Calculated properties

With r²SCAN, we obtain for Ta6S (P-1) a volume of 17 Å³/atom. When Ta6S (P-1) is measured, the volume is 17.26 Å³/atom (diffraction).

Calculations on Ti3Sn7O20 (Cmmm) with r²SCAN yield a volume of 12 Å³/atom.

Calculations on Ta₂MoIr (Fm3̄m, no. 225) with r²SCAN yield a volume of 16 Å³/atom.

Calculations on trirutile-type NiSb₂O₆ with r2SCAN+U yield a volume of 11 Å³/atom.

Calculations on Ca₂Pd₅Au₁₂ (R3̄m, no. 166) with r²SCAN yield a volume of 19 Å³/atom.

Calculations on SrBiO₃ (P2₁/c, no. 14) with r2SCANh yield a volume of 15 Å³/atom. When it is measured, the volume is 15.38 Å³/atom (diffraction).

With r²SCAN, we obtain for Ti₅In₂ (C2/m, no. 12) a volume of 18 Å³/atom.

Calculations on HfTiSe₄ (P2/m, no. 10) with r2SCAN+rVV10 yield a volume of 24 Å³/atom.

With r²SCAN, we obtain for ZrCl (Fm-3m) a volume of 18 Å³/atom. When ZrCl (R-3m) is measured, the volume is 22.37 Å³/atom (diffraction).

With r²SCAN, we obtain for chalcopyrite CdSnSb₂ a volume of 35 Å³/atom.

With r²SCAN, we obtain for Ti₉C₄O₂ (P3̄c1, no. 165) a volume of 12 Å³/atom.

Calculations on MgP₂ (P2₁/c, no. 14) with r²SCAN yield a volume of 23 Å³/atom.

With r²SCAN, we obtain for Pt₂CuH₂ (I4/mmm, no. 139) a volume of 10 Å³/atom.

Calculations on VIr2 (I41/amd) with r²SCAN yield a volume of 14 Å³/atom.

Calculations on BiSc₁₇Ir₆O₃₆ (P1, no. 1) with r2SCANh yield a volume of 12 Å³/atom.

Calculations on BaSrCaWO₆ (Pc, no. 7) with r²SCAN yield a volume of 14 Å³/atom.